Ge2 S5 Sc2 (P-3m1), free-standing 2D crystal, 2 layers; LAK; ionization potential (IP) 6.15 eV
Hf1 S6 Zr2 (P-3m1); SCAN (remark: doubtful: it includes the strain energy of another functional's geometry); formation energy -1.49 eV/atom
rhombohedral bismuth telluride (R-3m), free-standing 2D crystal, 1 layer; rev-vdW-DF2; computed direct gap E_g,dir 1.236 eV; vs observed: bulk Bi2Te3 (R-3m): smallest direct gap 0.18 eV
(100)-oriented As2 Ba1 Ca2 surface (Cmc2_1), 9.3 Å film; SevenNet-l3i5 (machine-learned potential); γ_surf 0.51 J/m2
HfO2 (P21212), (010) surface, 10.3 Å film; HSE06@PBE; electron affinity χ 1.56 eV; vs observed: HfO2 (phase not stated): electron affinity 2.5 eV
1T-titanium ditelluride, free-standing 2D crystal, 4 layers; vdW-DF-C09; electronic DOS in a window of about ±0.2 eV centered on the Fermi energy 0.471 states/eV per atom
MnCoPtNi, (110) film, about 8 Å thick (on the ordered crystal's own axes); r2SCAN; net spin moment 1.73 μ_B/atom
(100)-oriented trirutile magnesium antimonate surface, 4.7 Å film; r2SCAN; computed band gap 2.39 eV; vs observed: bulk MgSb2O6 (P42/mnm): optical gap 4.3 eV (powder, optical)
titanium disulfide (TiS2) (P-3m1), free-standing 2D crystal, 3 layers; PBE+D3(BJ) (remark: doubtful); electronic DOS in a window of about ±0.2 eV centered on the Fermi energy 0.147 states/eV per atom
NbPO5 (P4/nmm); PBE0@PBE; computed band gap 6.08 eV
antimony telluride (Sb2Te3) (Pnma); MS2; hole effective mass m_h* harmonically averaged over directions 1.673 m_e; vs observed: Sb2Te3 (R-3m): hole mass 0.34 m_e (300 K)
(001)-oriented Ge1 Si2 surface (C2/c), 9.7 Å film, hydrogen-capped; PBE; ionization potential (IP) 4.55 eV